LDA run on FeSi (#194), initialized in the wurtzite phase (remark: doubtful) finished: mean atomic volume = 14 Å^3/atom
PBEsol run on Ba2AcLaO4I2 (#8) finished: mean atomic volume = 26 Å^3/atom
r²SCAN run on V2Pd (#63) finished: mean atomic volume = 14 Å^3/atom
PET-OMat-S (machine-learned potential) run on Na4MgSi2Se6 (#5), uniaxial [100] strain of -2% finished: mean atomic volume = 24 Å^3/atom
r2SCAN+rVV10 run on MnGeS4 (#12) finished: mean atomic volume = 19 Å^3/atom
PBEsol run on Rb3CrO4 (#121) finished: mean atomic volume = 20 Å^3/atom
MACE-MPA-0 (machine-learned potential) run on Mg4PdCu2 (#166) finished: mean atomic volume = 18 Å^3/atom
r2SCAN+D4 run on In2Ga3P5 (#44), (100) in-plane biaxial strain of +1.6% finished: mean atomic volume = 23 Å^3/atom
PBEsol run on Co2NiPd (#129) finished: mean atomic volume = 12 Å^3/atom
SevenNet-0 (machine-learned potential) run on α-PbO2-type GeO2, (010) in-plane biaxial strain of -1% finished: mean atomic volume = 9 Å^3/atom; vs measured: unstrained GeO2 (P42/mnm): volume 9.20 Å³/atom (diffraction)
MACE-MPA-0 (machine-learned potential) run on HfTi3CN2 (P1), -1.6% uniaxial strain along [100] finished: mean atomic volume = 12 Å^3/atom
PBEsol run on Sr2Ca2AsBiO (#107), (110) in-plane biaxial strain of -3% finished: mean atomic volume = 25 Å^3/atom
PBEsol run on Mo4WAl (C2/m) finished: mean atomic volume = 15 Å^3/atom
HSE06 run on SrCF (#12) finished: mean atomic volume = 18 Å^3/atom
r²SCAN run on Hg4Zn4SeSTe6 (#1), (001) in-plane biaxial strain of +2.4% finished: mean atomic volume = 31 Å^3/atom
PBEsol run on InAl4AsPSb3 (#1) finished: mean atomic volume = 27 Å^3/atom
HSE06 run on Ca2Mg2SiGe (Cm) finished: mean atomic volume = 23 Å^3/atom
r²SCAN run on Ru2CoNiAl4 (P4/mmm), P4/mmm order with 100% unlike pairs finished: mean atomic volume = 12 Å^3/atom
optB88-vdW run on BaPbRhGe2 (#107) finished: mean atomic volume = 25 Å^3/atom
HSE06 run on RuPtAg2Al4 (#99) finished: mean atomic volume = 15 Å^3/atom
r²SCAN run on ZnInGaSe3Te (P1), -2.4% uniaxial strain along [100] finished: mean atomic volume = 28 Å^3/atom
HSE06 run on K2NiF4-type Sr2SnO4 (#139) finished: mean atomic volume = 15 Å^3/atom
PBEsol run on Pd10CdGaAs2 (Pmmm), -1% biaxial strain in the (100) plane finished: mean atomic volume = 15 Å^3/atom
PBEsol run on La8As4Sb3P (#139), uniaxial [001] strain of +1.5% finished: mean atomic volume = 31 Å^3/atom